Simulation summary

Rb2NaNbSe4 in I-42m by r2SCAN → atomic volume 32.3 Å3/atom
Bi4Sb2S3 in P-3m1 by PET-MAD-S 1.6+D3(BJ) (machine-learned potential) → atomic volume 28.0 Å3/atom
LiZnSbO4 in I-4 by HSE06 → atomic volume 14.2 Å3/atom
In5Al3P5As3 in P3m1 by GAM → atomic volume 25.4 Å3/atom
LaGaSe2 in P21, at 1 GPa by r2SCAN → atomic volume 24.8 Å3/atom
Nb3Si2 in P4/mbm by LDA → atomic volume 15.5 Å3/atom
MoN in P63/mmc, -2.4% biaxial strain in the (10-10) plane by HSE06 → atomic volume 9.5 Å3/atom; vs measured: unstrained MoN (P63mc): volume = 10.01 Å³/atom (diffraction)
ZrV4W in F-43m by rev-vdW-DF2 → atomic volume 15.1 Å3/atom
Co2AlSi in P4/mmm by r2SCAN → atomic volume 10.8 Å3/atom
K2HgSe in Fm-3m by PBEsol → atomic volume 29.9 Å3/atom
TlYTe2 in R3m by PET-OMat-S (machine-learned potential) → atomic volume 35.6 Å3/atom
NbO2 in Cm by HSE06+D3(BJ) → atomic volume 11.8 Å3/atom; vs measured: NbO2 (I41/a): volume = 11.72 Å³/atom (diffraction)
CsK3H4 in I4/mmm, (001) in-plane biaxial strain of +0.8% by r2SCAN → atomic volume 25.9 Å3/atom
AgZnAlSe3 in P1 by PET-MAD-S 1.6 (machine-learned potential) → atomic volume 24.0 Å3/atom
MgCdTe2 in Cm by r2SCAN → atomic volume 34.5 Å3/atom
VCo in Pm-3m by HISS → atomic volume 12.6 Å3/atom
HfFeS2 in P-31m by r2SCAN (remark: not the ground state) → atomic volume 16.3 Å3/atom
Sc2Mn2NiRh3 in Fmmm by SevenNet-0 (machine-learned potential) → atomic volume 15.4 Å3/atom
Lu2BiTe in R-3m by rVV10+U → atomic volume 29.7 Å3/atom
Sr5MgO6 in C2/m, +1% biaxial strain in the (100) plane by r²SCAN+D3(BJ)-ATM → atomic volume 16.0 Å3/atom
CdHgZnSe3 in Cm by PBEsol → atomic volume 26.4 Å3/atom
NaHgSbSe4 in I-4 by HSE12s → atomic volume 33.7 Å3/atom
SnGe7Si4 in P1 by MACE-MPA-0 (machine-learned potential) → atomic volume 23.1 Å3/atom
InVO4 in F-43m by PBEsol+U → atomic volume 26.9 Å3/atom; vs measured: InVO4 (Cmcm): volume = 13.53 Å³/atom (diffraction)
delta′-NbN in P6_3/mmc by BEEF-vdW → atomic volume 10.8 Å3/atom; vs measured: volume = 10.55 Å³/atom (diffraction)
K2NiF4-type Rb2ZnF4 in I4/mmm by HSE06 → atomic volume 17.1 Å3/atom
MgSnSe2 in P-3m1 by optB88-vdW → atomic volume 25.3 Å3/atom
Ir3In in Pm-3m by PET-MAD-S 1.6 (machine-learned potential) → atomic volume 15.5 Å3/atom
Ba4Hf3O10 in I4/mmm, 4 GPa by PBEsol → atomic volume 14.8 Å3/atom
ZrNi2P2 in I4/mmm, (100) in-plane biaxial strain of +0.5% by HSE06 → atomic volume 12.8 Å3/atom
211 MAX phase V2AlC, uniaxial strain ε = -3% along [11-20] by PBEsol → atomic volume 11.5 Å3/atom
YAu2As2 in P-3m1 by AM05 → atomic volume 20.9 Å3/atom